1. BiTe₂Br₄ (P1̄, No. 2), two-dimensional (2D) nanosheet, 2 layers thick: HISS+SOC computed VBM–CBM gap 1.62 eV
2. AgH₃NBr (P2₁/m, No. 11): GGA-PBEsol cell volume per atom 13.8 Å³ per atom [measured: volume = 13.75 Å³/atom (100 K, diffraction)]
3. In₄Al₃P₂As₅ (P1, No. 1), Sn_As center (site 2 of 5), 1/10 substitution: LDA (remark: doubtful: it includes the strain energy of another functional's geometry) substitution energy 1.49 eV
4. Sc2CF2 (P-3m1), sheet, 1 layer: vdW-DF3-opt1 formation energy -2.57 eV per atom
5. ordered Zr₀.₅Ti₀.₅Se₂ (P2/m, No. 10), Er_Zr center, 1/4 substitution: rVV10 electronic DOS in a window of about ±0.4 eV centered on the Fermi energy 0.344 states/eV per atom, spin polarization near EF -25.46 %, total spin moment ms of the cell 2.814 μ_B, maximum local spin moment 2.757 μ_B
6. MnPd14Cu (P4/mmm), Pt substituting for Pd (site 4 of 5), 1 in 28: GGA-PBEsol electronic DOS in a window of about ±0.4 eV centered on the Fermi energy 1.362 states/eV per atom, spin polarization near EF 6.16 %, total spin moment ms of the cell 10.69 μ_B, maximum local spin moment 3.882 μ_B
7. thoreaulite (Ta₂SnO₆), Fe_Sn center, 1/4 substitution: GGA-PBEsol total spin moment ms of the cell 4 μ_B, maximum local spin moment 3.268 μ_B
8. WTiO₄, thin film exposing the (110) face, ~7 Å slab cut parallel to {100} of the tetragonal parent structure, with Se occupying the outermost O sites: optPBE-vdW computed VBM–CBM gap 0.21 eV
9. Fe₇Pt₃Ni₂ (P2/m, No. 10), Oᵢ× center, pure-element reservoirs, 24-atom supercell: HSE (remark: doubtful: it includes the strain energy of another functional's geometry) E_f -1.27 eV
10. TiNbC (R3m), (11-20) surface, 7.7 Å film: HSE electronic DOS in a window of about ±0.2 eV centered on the Fermi energy 0.471 states/eV per atom
11. HfFeP(100) slab (Pnma, No. 62), slab thickness = 15.5 Å: GGA-PBEsol electronic DOS in a window of about ±0.2 eV centered on the Fermi energy 0.725 states/eV per atom
12. LaY2Fe9 (R-3m), neutral Y vacancy, 36-atom cell, from the pure elements: PET-OMat-S (machine-learned potential) E_f 2.41 eV
13. A15 Cr₃Si, Mg_Si center, 1/8 substitution: r2SCAN+rVV10 electronic DOS in a window of about ±0.4 eV centered on the Fermi energy 0.640 states/eV per atom
14. GeSbF₅ (P1, No. 1): r2SCAN+rVV10 computed VBM–CBM gap 4.84 eV
15. LiRaFeF₆(112̄0) slab (P312, No. 149), slab thickness = 5.3 Å: r2SCAN+rVV10 electron affinity χ 4.34 eV
16. SrN6 (Fddd), (010) surface, 8.6 Å film: r²SCAN E_surf 0.40 J/m2
17. CsCrSe₂(112̄0) slab (R3̄m, No. 166), slab thickness = 9.6 Å: EV93 net magnetization 0.75 μ_B/atom
18. VRh (P4/mmm, No. 123): BEEF-vdW electronic DOS in a window of about ±0.2 eV centered on the Fermi energy 1.102 states/eV per atom, mean carrier speed at the Fermi energy 4.378 10⁵ m/s
19. B₅N₃P₂ (R3m, No. 160), P_N× center (site 1 of 3), 40-atom supercell: evGW0@r2SCAN computed widest DOS gap near the Fermi level EF 0.830 eV, computed E_gap (HOMO-LUMO) 0.830 eV
20. VTe₂ (P3̄m1, No. 164), Mn_V center, 1/9 substitution: MACE-MPA-0 (machine-learned potential) (remark: doubtful: it includes the strain energy of another functional's geometry) substitution energy -0.46 eV
21. Y₂₅Sb₅Se₁₈Cl₂ (P1, No. 1), widely separated impurity pair: r2SCAN+SOC electronic DOS in a window of about ±0.4 eV centered on the Fermi energy 0.474 states/eV per atom
22. In₃PAs₂(100) slab (Imm2, No. 44), slab thickness = 4.3 Å: r²SCAN E_surf 0.50 J/m2
23. LaMn₂SiN(100) slab (Cmcm, No. 63), slab thickness = 5.7 Å: GGA-PBEsol (remark: not the ground state) avg. NN distance rNN 2.058 Å, vertical distance between the film's topmost and bottommost nuclei 3.699 Å, shortest interatomic contact 1.767 Å
24. TiW3 (R-3m), (0001) surface, 5.5 Å film: GGA-PBEsol E_surf 3.57 J/m2
25. CdSn3Zn2O6 (Cm), neutral O interstitial, 24-atom cell: HSE06+D3(BJ) computed widest DOS gap near the Fermi level EF 2.685 eV, computed E_gap (HOMO-LUMO) 2.685 eV
26. B19 TiPd(100) slab (Pmma, No. 51), slab thickness = 11.3 Å: GGA-PBEsol avg. NN distance rNN 2.654 Å, vertical distance between the film's topmost and bottommost nuclei 8.987 Å, shortest interatomic contact 2.617 Å
27. Sc₅Pt₄Ga (P4/mmm, No. 123), Hg_Ga center, 1/4 substitution: r²SCAN substitution energy 0.40 eV
28. In4GaAl3N8 (Cm), neutral Ga-on-Al antisite (site 1 of 3), 32-atom cell: r²SCAN computed widest DOS gap near the Fermi level EF 1.156 eV, computed E_gap (HOMO-LUMO) 1.156 eV
29. MoO₃ (Pnna, No. 52), V_O× center (next to 1 Mo), in the molybdenum-rich limit, using a cell of 32 atoms: HSE (remark: doubtful: it includes the strain energy of another functional's geometry) E_f 1.41 eV
30. ordered Sn₀.₃₇₅Si₀.₆₂₅ (Pmm2, No. 25): GGA-PBEsol computed E_gap (HOMO-LUMO) 0.000 eV
31. AgInTiS3 (Cmcm), (010) surface, 22.7 Å film: PET-MAD-S 1.6 (machine-learned potential) E_surf 0.45 J/m2
32. Hf4Zn5GaAl6 (Cm), far pair: optB88-vdW (remark: doubtful: it includes the strain energy of another functional's geometry) pair association energy (negative favors association) 0.028 eV